DFT results

Mg4S2SeTe (R3m)
functional: DFT-PBEsol
formation energy per atom: -1.18 eV/atom

tetragonal ZnPdTi$_2$ (I4/mmm)
functional: DFT (LDA)
remark: doubtful: it includes the strain energy of another functional's geometry
formation energy per atom: -0.39 eV/atom

orthorhombic Ba$_2$Sr$_2$AsBiO (Imm2)
functional: DFT-PBEsol
remark: doubtful
mean high-frequency relative permittivity: 9.732
n$_∞$ (orientational average): 3.120

hexagonal AlAuHf (P6$_3$/mmc)
functional: optPBE-vdW
cell volume per atom: 18.3 Å^3/atom

orthorhombic AlNa$_3$P$_2$ (Ibam)
functional: DFT-PBEsol
mean high-frequency relative permittivity: 6.647
n$_∞$ (orientational average): 2.578

Cs2Sn2O3 (R-3m)
functional: GAM
Debye temperature from elastic constants: 196.9 K

tetragonal B$_2$CS (I$\bar{4}$2d)
functional: DFT-r2SCAN
elastic stiffness c13: 98.38 GPa
elastic stiffness c33: 494.1 GPa
elastic stiffness c44: 251.8 GPa
Poisson's ratio (Voigt–Reuss–Hill average): 0.119
aggregate compressional wave velocity V$_P$: 12.97 km s⁻¹
aggregate shear-wave velocity V$_S$: 8.530 km s⁻¹

cubic RuMg$_2$H$_6$ (Fm$\bar{3}$m)
functional: DFT (LDA)
remark: doubtful
hole effective mass (harmonic mean over directions): 8.819 m_0

orthorhombic CuIr$_2$La$_2$ (Immm)
functional: DFT (LDA)
theoretical energy band gap: 0.00 eV

ilmenite-type NaNbO3 (R-3), +2% biaxial strain in the (0001) plane
functional: HSE06+BSE
E$_b$^exc of the direct-exciton ground state: 1.264 eV
E$_{opt}$ (first bright exciton): 4.383 eV
BSE refractive index at 589 nm: 2.124

tetragonal MgKRbH$_4$ (I4mm)
functional: DFT-r2SCAN
theoretical E$_g$^dir: 4.188 eV

orthorhombic silver fluoborate (Cmcm)
functional: DFT-PBEsol
conduction-band effective mass: 0.63 m_0

hexagonal InNi$_6$Ta (P$\bar{6}$m2)
functional: DFT-PBEsol
D(E) averaged from about 0.2 eV below to about 0.2 eV above E$_F$: 0.436 states/eV per atom
Hill-averaged shear modulus G$_H$: 80.37 GPa
Young's modulus (Voigt–Reuss–Hill average): 214.3 GPa
elastic stiffness c11: 335.4 GPa
elastic stiffness c12: 164.8 GPa
elastic stiffness c13: 136.3 GPa

tetragonal SnPtRhSc (I$\bar{4}$m2)
functional: PET-MAD-S 1.6 (machine-learned potential)
remark: without LO-TO splitting
highest-frequency Γ mode without LO–TO splitting: 250 1/cm

cubic Cu$_7$Si (Fm$\bar{3}$m), -0.5% strain applied along the [110] axis
functional: DFT-r2SCAN
cell volume per atom: 11.5 Å^3/atom

trigonal Ti$_2$Sr$_3$GeO$_9$ (P$\bar{3}$m1)
functional: DFT-r2SCAN
cell volume per atom: 11.6 Å^3/atom

rhombohedral ordered Cd$_{0.4}$Zn$_{0.6}$S$_{0.2}$Se$_{0.8}$ (R3m), -3% biaxial strain parallel to (11$\bar{2}$0)
functional: PET-OMat-S+D3(BJ) (machine-learned potential)
cell volume per atom: 23.5 Å^3/atom

tetragonal CoCeGe$_3$ (I4mm)
functional: PET-OMat-S (machine-learned potential)
remark: without LO-TO splitting
highest-frequency Γ mode without LO–TO splitting: 292 1/cm

cubic gallium mononitride
functional: TM
cell volume per atom: 11.5 Å^3/atom
experiment: GaN (P63mc): volume 11.52 Å³/atom (diffraction)

ScPOTeSe2 (P1)
functional: DFT-PBEsol
hole effective mass (harmonic mean over directions): 0.709 m_0
Hill-averaged shear modulus G$_H$: 9.36 GPa
Young's modulus (Voigt–Reuss–Hill average): 24.78 GPa
Poisson's ratio (Voigt–Reuss–Hill average): 0.323
aggregate compressional wave velocity V$_P$: 2.934 km s⁻¹

tetragonal BiLaO$_4$ (I4$_1$/a)
functional: DFT (LDA)
hole effective mass (harmonic mean over directions): 2.672 m_0

rhombohedral BiAlCd$_2$O$_6$ (R3), at the lattice parameters of Mg$_2$AlBiO$_6$
functional: DFT-PBEsol
remark: doubtful
static dielectric constant ε$_0$: 17.9

rhombohedral Zn$_4$BeS$_3$Te$_2$ (R3m), +2% biaxial strain parallel to (10$\bar{1}$0)
functional: DFT-r2SCAN
cell volume per atom: 22.6 Å^3/atom

BeCuSb (R-3m)
functional: DFT-r2SCAN
D(E) averaged from about 0.2 eV below to about 0.2 eV above E$_F$: 0.334 states/eV per atom